First-principles data

D022 TaNi3 (I4/mmm) by PET-OMAD-S (machine-learned potential) => shear modulus (Hill average) 106.9 GPa, Young's modulus (Hill average) 276.8 GPa, elastic constant C11 325.9 GPa, elastic constant C12 191.4 GPa, elastic constant C13 162.8 GPa, elastic constant C33 335.6 GPa
ScAg2In (Fm-3m) by PET-OMAD-S (machine-learned potential) => shear modulus (Hill average) 29.75 GPa, Young's modulus (Hill average) 80.54 GPa, elastic constant C11 103.8 GPa, elastic constant C12 85.63 GPa, elastic constant C44 62.01 GPa, Poisson's ratio (Hill average) 0.354
rock-salt LiCl (Fm-3m) by PBEsol => shear modulus (Hill average) 23.88 GPa, Young's modulus (Hill average) 58.49 GPa, elastic constant C11 64.10 GPa, elastic constant C12 21.04 GPa, elastic constant C44 25.59 GPa, Poisson's ratio (Hill average) 0.225 [expt.: shear modulus = 19.23 GPa (rock salt, 295 K, Hill average of single-crystal constants, ultrasonic pulse), Young's modulus = 47.97 GPa (NaCl structure, polycrystal, 298 K, Voigt-Reuss-Hill average of single-crystal constants, from single-crystal elastic constants), C11 = 49.4 GPa (single crystal, 300 K), C12 = 23.1 GPa (single crystal, 295 K), C44 = 24.95 GPa (B1, single crystal, 298 K, adiabatic), Poisson's ratio = 0.245 (298 K)]
B2 RuAl (Pm-3m) by PET-OMAD-S (machine-learned potential) => shear modulus (Hill average) 98.94 GPa, Young's modulus (Hill average) 255.6 GPa, elastic constant C11 299.7 GPa, elastic constant C12 157.2 GPa, elastic constant C44 123.2 GPa, highest zone-centre vibration of the computed cell 354.7 cm⁻¹ [expt.: shear modulus = 106 GPa (polycrystal, experimental column of Table 8), Young's modulus = 271 GPa (polycrystal, experimental column of Table 8)]
Zn2STe (P3m1), (0001) in-plane biaxial strain of -1% by PBEsol => shear modulus (Hill average) 27.02 GPa, Young's modulus (Hill average) 71.11 GPa, elastic constant C11 102.8 GPa, elastic constant C12 47.44 GPa, elastic constant C13 38.15 GPa
fergusonite LaNbO4 (C2/c) by PBEsol => shear modulus (Hill average) 54.83 GPa, Young's modulus (Hill average) 144.1 GPa, Poisson's ratio (Hill average) 0.314, longitudinal speed of sound in a polycrystal 5.786 km/s, transverse speed of sound in a polycrystal 3.012 km/s, elastic Debye temperature 421.0 K
full-Heusler ZrNi2Sn by PET-OMAD-S (machine-learned potential) => shear modulus (Hill average) 47.57 GPa, Young's modulus (Hill average) 128.9 GPa, elastic constant C11 186.1 GPa, elastic constant C12 129.2 GPa, elastic constant C44 67.21 GPa, Poisson's ratio (Hill average) 0.355
AlGaN2 (I-42d) by PBEsol => shear modulus (Hill average) 112.4 GPa, Young's modulus (Hill average) 282.7 GPa, elastic constant C11 278.1 GPa, elastic constant C12 152.3 GPa, elastic constant C13 152.3 GPa